MgSiO3 (R32) by WC (remark: doubtful) -> hole effective mass mh* harmonically averaged over directions 2.646 mₑ
SnGeSb4Te8, sheet, +4% biaxial strain in its plane by DFT (LDA) -> electron affinity 4.96 eV
RhCuCd₄ (No. 97) by DFT-PBEsol -> volume per atom 18.2 A^3/atom
ScCu3In2O6 (C2/m), +1% uniaxial strain along [010] by PBEsol+U -> electron band mass 0.49 mₑ
Sn2Ge2SeTe3 (Cm), +1.6% uniaxial strain along [001], other dimensions held by DFT-PBE -> electron band mass 0.18 mₑ
Bi₂RuAlO₆ (No. 123) by DFT-PBE (remark: doubtful) -> maximum local spin moment 0.719 μ_B
δ′-NbN (No. 194) by LAK -> volume per atom 11.0 A^3/atom [observed: volume = 10.55 Å³/atom (diffraction)]
Sn₂SSe (No. 123) by PET-OMat-S (machine-learned potential) -> total energy with respect to the Pmm2 structure 3.95 meV/atom
Al₂AsSb (No. 156) by PET-MAD-S 1.6 (machine-learned potential) -> lowest ω_opt(Γ) (< 0 if imaginary) 63.49 cm⁻¹
Sc₂BiSbSe₄Te₂, ultrathin sheet, -2% biaxial strain in its plane by DFT-PBEsol -> electron band mass 0.87 mₑ
ZrWSi₂ (No. 47) by DFT-PBE -> volume per atom 16.2 A^3/atom
rock-salt TiN, -1.5% uniaxial strain along [001] by PET-OMat-S (machine-learned potential) -> lowest ω_opt(Γ) (< 0 if imaginary) 477.1 cm⁻¹
Ni₆ZnAlC₂ (No. 123) by WC -> calculated electronic band gap 0.00 eV
HfV₂TiSi₄ (No. 25), at 10 GPa by DFT (LDA) -> calculated electronic band gap 0.00 eV
K₂Mn₂Nb₄O₁₃ (No. 12) by PBE+U -> magnetization M 0.00 Bohr magnetons per atom
LaFeO₃ (No. 167), no spin by WC -> N(E) within ~0.2 eV of EF 1.171 states/eV per atom